Q: What does HSE06 give for cubic TiPdSi (space group F-43m, No. 216)?
A: The calculated band gap is 1.17 eV.

Task: estimate the PBE result for rhombohedral In₂Ga₂AlAs₅ (space group R3m, No. 160) (+2% [1-100] uniaxial strain, lateral dimensions fixed).
Answer: calculated band gap 0.00 eV

Q: What does PBEsol give for orthorhombic Sr₂BiTaO₆ (space group Pmm2, No. 25)?
A: The calculated band gap is 1.79 eV.

Task: estimate the LDA result for Sr2Mn2O5 (space group P4/mmm) (no spin).
Answer: calculated band gap 0.00 eV

Q: What does r2SCAN give for tetragonal lanthanum oxyiodide (space group P4/nmm, No. 129)?
A: The calculated band gap is 4.33 eV.
As measured, it has a band gap of 4.82 eV (powder, diffuse reflectance).

Q: What does GLLB-SC give for tetragonal PbCd₂F₆ (space group I4/mmm, No. 139)?
A: The calculated band gap is 4.74 eV.

Q: What does GW (G₀W₀@PBE) give for trigonal GaAlAs₂ (space group P3m1, No. 156) (P = 2 GPa)?
A: The calculated band gap is 1.72 eV.

Task: estimate the HSE06@PBE result for Mg3CdN2I2 (space group Cmm2) (+1.6% uniaxial strain along [010]) (remark: doubtful: the step to a band edge, which was taken from another method's bands, may not hold here).
Answer: calculated band gap 1.62 eV

Task: estimate the PW91 result for cubic PdCuPtSn (space group F-43m, No. 216) (in the unit cell of AgCuPtSn).
Answer: calculated band gap 0.00 eV

Task: estimate the GW (G₀W₀@PBE) result for tetragonal SnSi₁₁ (space group P-4m2, No. 115).
Answer: calculated band gap 0.76 eV

Q: What does revPBE give for LiAgGeO3 (space group Pmm2)?
A: The calculated band gap is 0.67 eV.

Q: What does PBE0@PBE give for CaAg2GeO4 (space group I-42m) (+2.4% uniaxial strain along [100], other dimensions held)?
A: The calculated band gap is 2.67 eV.

Q: What does HSE06 give for In2AlP2As (space group P3m1)?
A: The calculated band gap is 1.41 eV.

Task: estimate the LDA result for trigonal HfGeSi₂O₈ (space group P3m1, No. 156).
Answer: calculated band gap 4.05 eV

Q: What does optB88-vdW give for monoclinic Si₂GeO₆ (space group C2, No. 5) (-0.5% axial strain in the [010] direction)?
A: The calculated band gap is 4.65 eV.

Task: estimate the PBE result for SiSn (space group R3m) (-0.5% biaxial strain in the (0001) plane).
Answer: calculated band gap 0.00 eV

Task: estimate the PBE result for Zn4Sn2SiGeN8 (space group P1) (-3% biaxial strain in the (001) plane, other dimensions held).
Answer: calculated band gap 1.41 eV

Task: estimate the HSE06 result for Cs2SiSe3 (space group C2/m).
Answer: calculated band gap 3.13 eV

Task: estimate the HSE06@PBE result for rhombohedral GaAlO₃ (space group R3, No. 146) (+2.25% biaxial strain parallel to (0001), zero out-of-plane strain).
Answer: calculated band gap 4.78 eV
In experiments on GaAlO3 (alloy, R-3c), the band gap is 6.45 eV (film, XPS energy-loss onset).

Q: What does PBE give for a sheet of WSeTe?
A: The calculated band gap is 1.35 eV.

Task: estimate the PBE0@PBE result for monoclinic K₂Sn₂Se₅ (space group C2/c, No. 15) (+2% biaxial strain parallel to (010), zero out-of-plane strain).
Answer: calculated band gap 2.19 eV

Task: estimate the HSE06 result for monoclinic Al₆N₅P (space group Cm, No. 8).
Answer: calculated band gap 1.57 eV

Task: estimate the HSE06 result for tetragonal InAgSi₂O₆ (space group I-42m, No. 121) (P = 12 GPa).
Answer: calculated band gap 1.95 eV

Task: estimate the RPBE result for tetragonal La₂ScAlO₆ (space group P4/mcc, No. 124).
Answer: calculated band gap 3.45 eV